DFT results

[LDA] MoO3-II, under uniaxial strain of -0.75% in the [001] direction: calculated energy gap = 1.96 eV; vs experiment: unstrained MoO3 (orthorhombic alpha-MoO3, Pnma): band gap 3.2 eV
[PBEsol] monoclinic Hg2Zn2Se3Te (space group C2, monoclinic): Voigt–Reuss–Hill shear modulus = 19.67 GPa, E_VRH = 52.62 GPa, Voigt-Reuss-Hill Poisson ratio ν_VRH = 0.338, polycrystalline P-wave velocity = 3.391 km/s, transverse sound velocity v_t of the polycrystalline aggregate = 1.679 km/s, Debye temperature from elastic constants = 187.8 K
[SevenNet-l3i5+D3(BJ) (machine-learned potential)] AgBiOSe (space group P4/nmm), -1.5% biaxial strain in the (110) plane: lowest zone-centre optic mode frequency (negative when imaginary) = 32.86 cm-1
[DD-r2SCANH] rhombohedral LiPbF3 (space group R3m, rhombohedral): calculated E_g (direct) = 6.924 eV
[PBEsol] orthorhombic ScRhCuAu (space group Pmmm, orthorhombic), at the lattice parameters of ScRhPtAu: electronic density of states near the Fermi level (within about 0.2 eV) = 0.194 states/eV per atom, average v_F = 5.427 10⁵ m/s, Drude plasma energy ħω_p averaged over directions = 3.351 eV, directionally averaged resistivity–mean free path product = 31.36 10⁻¹⁶ Ω m²
[PBEsol] trigonal TaCo2As2 (space group P-3m1, trigonal): bulk modulus = 193 GPa
[PBEsol] rhombohedral Cd3HgS2Se2 (space group R3m, rhombohedral), +3% equibiaxial strain in (10-10) (remark: doubtful: the gap is so narrow that the bands may be crossed or inverted): calculated E_g (direct) = 0.063 eV
[r2SCAN] Ag2In2GeO6 (space group C2/m): CBM effective mass = 0.39 m0
[PBEsol] monoclinic Na6Ga2As3P (space group Cm, monoclinic) (remark: doubtful): relative permittivity ε_r (electronic contribution, averaged over directions) = 9.029, direction-averaged n(0) = 3.005
[MACE-MPA-0 (machine-learned potential)] monoclinic Pb2MgSnSe4 (space group P2/m, monoclinic) (remark: without LO-TO splitting): highest Γ-point phonon frequency = 173 cm-1
[GLLB-SC] orthorhombic CaO2 (space group Cmcm, orthorhombic), ε_biax = +3% in the (001) plane, all other strains zero: calculated energy gap = 5.22 eV
[r2SCAN] WRuCu2 (space group Ama2): dimensionless electron–phonon coupling λ_el-ph = 0.572, electron mean free path (EMFP) at 300 K = 3.585 nm
[rVV10] orthorhombic BiF3 (space group Cmcm, orthorhombic): lowest zone-centre optic mode frequency (negative when imaginary) = 44.44 cm-1
[r2SCAN] tetragonal Ga3PAs2 (space group I-4m2, tetragonal), ε_biax = +2.4% in the (001) plane, all other strains zero: E_strain = 12.84 meV/atom, average in-plane stress (tensile positive) = 3.872 GPa
[LDA] orthorhombic SbAsS2F2 (space group Pmn2_1, orthorhombic) (remark: doubtful: it includes the strain energy of another functional's geometry): formation energy per atom = -1.17 eV atom⁻¹
[r2SCAN] Re5Ga (space group Cmmm): lowest zone-centre optic mode frequency (negative when imaginary) = 66.73 cm-1